DFT results

Ba₄Sr₄Ca₅ (I4/m, No. 87), (100) slab, t_film = 7.4 Å / vdW-DF2 / electronic density of states near the Fermi level (within about 0.2 eV) 1.460 states/eV per atom
AuCu₂Sn₃ (R3̄, No. 148), (112̄0) slab, t_film = 3.6 Å / HSEsol / vacuum work function 4.46 eV
LaCuGa₃ (Fmm2, No. 42) / PBEsol / volume 18.6 Å3/atom [experiment: LaCuGa3 (I4mm): volume 19.17 Å³/atom (293 K, diffraction)]
CaPd₄Au₈ (C2/m, No. 12), neutral native gold interstitial (Auᵢ), calculated in a cell of 26 atoms / BLYP / electronic density of states near the Fermi level (within about 0.4 eV) 0.356 states/eV per atom
BaPbCl₄ (P4/mmm, No. 123), (101) slab, t_film = 12.2 Å / rSCAN / ionization potential 7.34 eV
CdZnS₂ (Pna2₁, No. 33), (110) slab, t_film = 10.3 Å / PET-OMAD-S+D3(BJ) (machine-learned potential) / surface formation energy 0.96 J m-2
Zr3Ta3Al2C4 (P3m1), neutral C vacancy (site 4 of 4), 36-atom cell / HSE06 / electronic density of states near the Fermi level (within about 0.4 eV) 0.295 states/eV per atom
chalcopyrite AgGaTe₂, selenium substituting for silver (Se_Ag), 1 out of 8 / r2SCAN / lattice parameter c 12.14 Å / ΔV_atom/V_atom 0.537 %
KLaS₂ (R3̄m, No. 166), (112̄0) slab, t_film = 4.2 Å / HSE12s / CBM depth below vacuum 1.66 eV
NiAgCu₃ (Cm, No. 8) / LDA / electronic density of states near the Fermi level (within about 0.4 eV) 0.595 states/eV per atom / maximum local spin moment 0.000 μB
La₄BiTe₇ (P4̄m2, No. 115), neutral vacancy on the tellurium sublattice (V_Te) (site 1 of 5), calculated in a cell of 24 atoms / r2SCAN / electronic density of states near the Fermi level (within about 0.4 eV) 0.249 states/eV per atom
Cs₂ZnSi (Cmcm, No. 63), neutral vacancy on the silicon sublattice (V_Si), supercell size: 32 atoms, reference: pure elements / LDA (remark: doubtful: it includes the strain energy of another functional's geometry) / formation energy 1.54 eV